{"formula": "tetragonal NiFe7", "sg": "I4/mmm, tetragonal", "xc": "r2SCAN meta-GGA", "elastic constant C13 [GPa]": 149.4, "elastic constant C33 [GPa]": 259.2, "elastic constant C44 [GPa]": 116.0, "largest spin moment on one atom [μB]": 2.902, "orbital moment of the most magnetic element [μB]": 0.041, "Poisson's ratio (Hill average)": 0.302}
{"formula": "tetragonal ordered TaPdAl0.5In0.5", "sg": "P-4m2, tetragonal", "xc": "r2SCAN+rVV10", "remark": "doubtful", "hole mass (harmonic mean over directions) [m_e]": 0.154}
{"formula": "orthorhombic tin monoxide", "sg": "Pca2_1, orthorhombic", "case": "+3% uniaxial strain along [100], other dimensions held", "xc": "HSE06 hybrid DFT", "remark": "doubtful", "mean electron mass [electron masses]": 0.51}
{"formula": "Co12Ag3Pd", "sg": "P-6m2", "xc": "EAM (force field)", "volume [Å³ per atom]": 12.6}
{"formula": "cubic InPt2U", "sg": "Fm-3m, cubic", "xc": "MACE-MPA-0 (machine-learned potential)", "remark": "not the ground state", "energy of formation [eV per atom]": -0.58}
{"formula": "Cu3SbS4", "sg": "Amm2", "case": "Imm2 order", "xc": "r2SCAN meta-GGA", "remark": "doubtful: a label or description may not fit the structure that was computed", "density [g/cm³]": 4.908, "mean distance to the nearest neighbour [Å]": 2.300, "expt.": "Cu3SbS4 (famatinite, I-42m): density = 4.52 g/cm³ (given as specific gravity)"}
{"formula": "monoclinic Sn2NiCo", "sg": "P2_1/m, monoclinic", "xc": "DFT (PBEsol)", "density of states within about 0.2 eV of the Fermi level [states/eV per atom]": 0.642, "shear modulus (Hill average) [GPa]": 27.55, "Young's modulus (Hill average) [GPa]": 77.19, "Poisson's ratio (Hill average)": 0.401, "longitudinal speed of sound in a polycrystal [km/s]": 4.251, "transverse speed of sound in a polycrystal [km/s]": 1.728}
{"formula": "tetragonal USbTe", "sg": "P4/nmm, tetragonal", "xc": "rVV10+SOC", "net moment [μB per atom]": 0.74, "expt.": "saturation moment per atom = 0.6433 μB (2 K, vibrating-sample magnetometry)"}